PBEsol predicts that NbTaCSi in P4/mmm has an average DOS within approximately ±0.2 eV of the Fermi level of 0.515 states/eV per atom and a mean Fermi velocity ⟨vF⟩ of 5.951 10⁵ m/s.
r2SCAN predicts that cubic antiperovskite Li3OCl (+1.5% biaxial strain in the (111) plane) has a strain energy of 2.025 meV/atom and an avg. in-plane stress (+ = tension) of 1.930 GPa.
PBE predicts that GeSi3 in Pmma has a calculated Eg^dir of 0.586 eV.
PET-MAD-S 1.6 (machine-learned potential) predicts that TaSiC2 in P3m1 (at 6 GPa) has a mean atomic volume of 12 Å³ per atom.
PBE predicts that InAlO3 in I4/mcm has a mean atomic volume of 10 Å³ per atom.
PBE gives BaFeCO2 in P4/mmm a mass per unit volume of 6.040 g/cc, an average distance from each atom to its closest neighbor of 2.145 angstrom, a cell length a of 4.170 angstrom, a cell length c of 3.749 angstrom and an average of the 12 shortest interatomic distances from the Ba site of 2.852 angstrom.
PBE+D3(BJ) predicts that V2WMoS8 in Pmm2 (+0.75% biaxial strain in the (010) plane) has a distance from molybdenum to the furthest atom in its first coordination sphere of 2.394 angstrom and a lattice strain perpendicular to the (010) planes of -0.357 %.
PET-MAD-S 1.6 (machine-learned potential) predicts that V4N in Pm-3m has a lowest Γ-point phonon frequency excluding acoustic modes (imaginary reported as negative) of 176.7 1/cm.
PBE gives Ti in Im-3m a mean atomic volume of 17 Å³ per atom. As measured, it has a volume of 17.68 Å³/atom (298 K, diffraction).
GFN1-xTB (tight binding) predicts that Pb6MgZnSe8 in P2/m has a mean atomic volume of 25 Å³ per atom.
PBEsol gives CoNi2GeSi2 in Pm a cell length a of 4.728 angstrom, a unit-cell edge length b of 3.203 angstrom, a cell length c of 9.249 angstrom, a mass per unit volume of 7.236 g/cc, an average distance from each atom to its closest neighbor of 2.329 angstrom and a conventional-cell β of 90.02 degrees.
MACE-MPA-0 (machine-learned potential) gives ScNbO4 in P-4m2 a lowest Γ-point phonon frequency excluding acoustic modes (imaginary reported as negative) of -130.4 1/cm.
PBEsol predicts that Fe4CoPt2Ni in Cm (-2.25% biaxial strain in the (001) plane, other dimensions held) has an average DOS within approximately ±0.2 eV of the Fermi level of 0.914 states/eV per atom, a spin polarization near the Fermi level of -18.79 %, a maximum local spin moment of 2.636 μ_B, a strain energy of 20.00 meV/atom and an avg. in-plane stress (+ = tension) of -12.11 GPa.
PBE+rVV10L predicts that SrCaHf2O6 in P4/mmm (remark: doubtful: it includes the strain energy of another functional's geometry) has a formation enthalpy of -3.4 eV atom⁻¹.
PBEsol predicts that HfTiSiGe in Pm (-2% biaxial strain in the (001) plane) has an average DOS within approximately ±0.2 eV of the Fermi level of 0.347 states/eV per atom and an avg. in-plane stress (+ = tension) of -5.272 GPa.
PBEsol predicts that RhCo3Pt in R3m (-0.8% biaxial strain in the (0001) plane) has a mean atomic volume of 12 Å³ per atom.
LDA predicts that IrCo2NiAl4 in Pmm2 has an average DOS within approximately ±0.2 eV of the Fermi level of 0.577 states/eV per atom and a maximum local spin moment of 0.001 μ_B.
r2SCAN predicts that MgZnO2 in P-4m2 (+1.5% biaxial strain in the (001) plane) has a mean atomic volume of 12 Å³ per atom.
PBEsol gives CaC2-type LuC2 in I4/mmm a mean atomic volume of 12 Å³ per atom.
PBE predicts that Zr4Co13C4 in Cmmm has a formation enthalpy of -0.2 eV atom⁻¹.
PBEsol gives Hf7ZrN8 in P-6m2 (-1% biaxial strain in the (10-10) plane) a cell length c of 21.33 angstrom, a mass per unit volume of 13.43 g/cc, an average distance from each atom to its closest neighbor of 2.231 angstrom, a minimum first-shell distance around N of 2.224 angstrom, a distance from nitrogen to the furthest atom in its first coordination sphere of 2.271 angstrom and a lattice strain perpendicular to the (10-10) planes of 0.541 %.
EAM (force field) predicts that TaMo3 in P4/mmm has a configurational energy (Fm-3m ordering taken as zero) of 30.67 meV/atom.
PET-OMAD-S (machine-learned potential) gives HgZnSiS4 in I-4 (remark: without LO-TO splitting) an ω_max(Γ) of 517 1/cm.
PBEsol predicts that ZrTi2CoSi4 in Pm has a calculated bandgap energy of 0.0 eV.
PBEsol predicts that RhIrO4 in Pmn2_1 (+2.25% uniaxial strain along [100]) has an average DOS within approximately ±0.4 eV of the Fermi level of 0.516 states/eV per atom, a strain energy of 7.646 meV/atom and a longitudinal stress in uniaxial tension (+) or compression (−) of 10.73 GPa.
PBEsol gives TaNb2CN2 in Immm (-1.5% biaxial strain in the (001) plane) a distance from tantalum to the furthest atom in its first coordination sphere of 2.198 angstrom and a lattice strain perpendicular to the (001) planes of 1.295 %.
HSE06@PBE predicts that an ultrathin sheet of In3GaSe4 (+2% biaxial strain in its plane) (remark: doubtful) has an IP of 6.3 eV.
PBE+D3(BJ) gives ZnGeN2 in P-6m2 (at 3 GPa) a relative change in volume ΔV/V0 of -3.800 %.
MACE-MPA-0 (machine-learned potential) predicts that LiAg3I4 in C2/m has a VRH shear modulus G of 9.19 GPa and a VRH Young's modulus of 24.78 GPa.
rVV10 gives Si7C9 in Pmm2 (at 1.5 GPa) a mean atomic volume of 13 Å³ per atom.
HSEsol gives La2FeAlO6 in P4/mmm (remark: doubtful) a maximum local spin moment of 1.740 μ_B.
PBEsol gives Ni2Cu3 in C2/m (-4.5% biaxial strain in the (001) plane, other dimensions held) a strain energy of 70.46 meV/atom and an avg. in-plane stress (+ = tension) of -25.50 GPa.